* HfTi2N3 in I4/mmm, Zr substituting for Ti, 25% Zr: PBEsol density of states within about 0.4 eV of the Fermi level 0.369 states/eV per atom
* Cu3Al in P21/m, Zn substituting for Al, 12.5% Zn: r²SCAN density of states within about 0.4 eV of the Fermi level 0.269 states/eV per atom
* Co3Pt2Ni3 in P4mm, Zn substituting for Co (next to 4 Co, 4 Ni and 4 Pt), 16.7% Zn: AM05 density of states within about 0.4 eV of the Fermi level 1.233 states/eV per atom, spin polarisation near the Fermi level -49.99 %, net spin moment of the cell 13.79 μB, largest spin moment on one atom 1.777 μB
* CuSi2Zr in P4/nmm, neutral Si vacancy (4-fold site), (001) biaxial strain ε = -1% (indexed on the ordered crystal's axes), 32 atoms per cell: PBE density of states within about 0.4 eV of the Fermi level 0.413 states/eV per atom
* MoN (molybdenum mononitride) in P6_3/mmc, neutral N vacancy, simulation box of 32 atoms: LAK density of states within about 0.4 eV of the Fermi level 0.410 states/eV per atom
* Co3NiSi8 in Pmmm, neutral Si vacancy (next to 2 Co and 2 Ni), simulation box of 24 atoms: PBEsol density of states within about 0.4 eV of the Fermi level 0.358 states/eV per atom
* HfN6Zr5 in C2/m: r²SCAN+rVV10 density of states within about 0.4 eV of the Fermi level 0.306 states/eV per atom
* CuPt-ordered Ga2AsSb in R3m, neutral Ga vacancy (next to 3 As and 1 Sb), 28-atom cell: PBEsol density of states within about 0.4 eV of the Fermi level 0.302 states/eV per atom
* AuBe5-type Ni5Zr in F-43m, Ag incorporated on the Ni sublattice (16-fold site), 20% Ag doping: PBEsol density of states within about 0.4 eV of the Fermi level 0.694 states/eV per atom, net spin moment of the cell 0.000 μB, largest spin moment on one atom 0.000 μB
* N6Ti5Zr in C2/m: PBEsol density of states within about 0.4 eV of the Fermi level 0.397 states/eV per atom
* WGeSi in Cm, neutral W vacancy (next to 8 Ge and 2 Si), 36-atom cell: AM05 density of states within about 0.4 eV of the Fermi level 0.189 states/eV per atom
* VSi2 (vanadium disilicide) in P3_112, Zn incorporated on the Si sublattice, sublattice concentration 1/18: r²SCAN density of states within about 0.4 eV of the Fermi level 0.420 states/eV per atom
* AlGaPSb in R3m, Sn incorporated on the Sb sublattice (next to 1 Al and 3 Ga), sublattice concentration 1/8: PBEsol density of states within about 0.4 eV of the Fermi level 0.088 states/eV per atom
* Ge6SiTaTi4 in P2: BLYP density of states within about 0.4 eV of the Fermi level 0.554 states/eV per atom
* Ge2LaMn2 in I4/mmm: PBE density of states within about 0.4 eV of the Fermi level 0.644 states/eV per atom, spin polarisation near the Fermi level -23.93 %, largest spin moment on one atom 2.407 μB; vs observed: ordered moment = 3.13 μB (ThCr2Si2-type tetragonal, for Mn, 28 K, powder neutron diffraction)
* CSi5 in I-4m2: PBEsol density of states within about 0.4 eV of the Fermi level 0.104 states/eV per atom
* rocksalt zirconium nitride: rev-vdW-DF2 density of states within about 0.4 eV of the Fermi level 0.307 states/eV per atom
* ordered Zr0.25Ti0.75Si2 in C222, neutral Ti vacancy (site 1 of 2), simulation box of 24 atoms: PBE density of states within about 0.4 eV of the Fermi level 0.444 states/eV per atom
* H8HfV4Zr in I-4: PBE density of states within about 0.4 eV of the Fermi level 0.502 states/eV per atom, energy of mixing from HfV2H4 and ZrV2H4 in the I41/a structure -0.435 meV/atom
* Al2Cu in P-3m1, neutral Cu self-interstitial, simulation box of 27 atoms: PBE+D3(BJ) density of states within about 0.4 eV of the Fermi level 0.271 states/eV per atom
* Ca2Cu3O6Sr in P2/m, Cl incorporated on the O sublattice (site 1 of 2), sublattice concentration 1/12: PBE density of states within about 0.4 eV of the Fermi level 0.173 states/eV per atom
* NbMoGe4 in Pmc21, neutral Nb interstitial, 24-atom cell: PBEsol density of states within about 0.4 eV of the Fermi level 0.282 states/eV per atom
* CHf4N3 in Pm-3m, neutral antisite N on the C sublattice, simulation box of 32 atoms: PBE density of states within about 0.4 eV of the Fermi level 0.288 states/eV per atom
* Ti5CN4 in I4/m, Mn substituting for Ti (next to 2 C and 4 N), 6.67% Mn: PBE density of states within about 0.4 eV of the Fermi level 0.445 states/eV per atom, spin polarisation near the Fermi level 5.35 %, net spin moment of the cell 2.184 μB, largest spin moment on one atom 2.222 μB